DFT results

* In2AlGa2As5 (space group P1): PET-MAD-S 1.6 (machine-learned potential) cell volume per atom 24.9 A^3/atom
* Cs4Pb2SnGeI12 (space group Pm): DFT-PBE cell volume per atom 47.7 A^3/atom
* LiMnS2 (space group R-3m): DFT-PBE (remark: not the ground state) cell volume per atom 16.3 A^3/atom
* PbSnTe2 (space group P4/mmm): DFT-r2SCAN cell volume per atom 33.7 A^3/atom
* Cd4SeSTe2 (space group Pm): DFT-PBEsol cell volume per atom 30.2 A^3/atom
* Ge: DFT (LDA) cell volume per atom 21.9 A^3/atom [experiment: volume = 22.64 Å³/atom (298 K, diffraction)]
* GeSi3O8 (space group P2/m): DFT-PBEsol cell volume per atom 8.2 A^3/atom
* WMoO4 (space group Cmmm): DFT-PBEsol cell volume per atom 10.9 A^3/atom
* InBP2 (space group P3m1): DFT-PBE cell volume per atom 18.7 A^3/atom
* InAl4Sb5 (space group Cm): DFT (LDA) cell volume per atom 29.4 A^3/atom
* MgSiN2 (space group R-3m): DFT-PBEsol cell volume per atom 8.4 A^3/atom
* A15 Nb3Sn: PET-OMAD-S (machine-learned potential) cell volume per atom 18.2 A^3/atom [experiment: volume = 18.49 Å³/atom (diffraction)]
* SrAg2 (space group Imma): DFT-PBE cell volume per atom 26.4 A^3/atom [experiment: volume = 25.57 Å³/atom (diffraction)]
* WTiO4 (space group Cm): PET-MAD-S 1.6 (machine-learned potential) cell volume per atom 12.4 A^3/atom
* Pt2Ni2Si3Ge (space group I4mm): PET-OMat-S (machine-learned potential) cell volume per atom 13.7 A^3/atom
* Co3Cu2 (space group Immm): EAM (force field) cell volume per atom 11.4 A^3/atom
* zinc-blende InP (space group F-43m): DFT-PBE cell volume per atom 26.3 A^3/atom [experiment: volume = 25.27 Å³/atom (diffraction)]
* ScNbSiGe (space group Pmc21): DFT-PBEsol cell volume per atom 16.5 A^3/atom
* zinc blende CdSe: Stillinger-Weber (force field) cell volume per atom 27.7 A^3/atom [experiment: CdSe (P63mc): volume = 28.05 Å³/atom (diffraction)]
* RuIr (space group P4/mmm): DFT-PBEsol cell volume per atom 13.7 A^3/atom
* Pt2Cu2TeS3 (space group I4/mmm): SevenNet-l3i5 (machine-learned potential) cell volume per atom 17.0 A^3/atom
* GaSbP2 (space group Ima2): PET-OMat-S (machine-learned potential) cell volume per atom 23.0 A^3/atom
* SnGeSc4Te8 (space group C222): PET-MAD-S 1.6 (machine-learned potential) cell volume per atom 30.4 A^3/atom
* Hf2ZrS2Se2Te2 (space group C2): rVV10 cell volume per atom 27.5 A^3/atom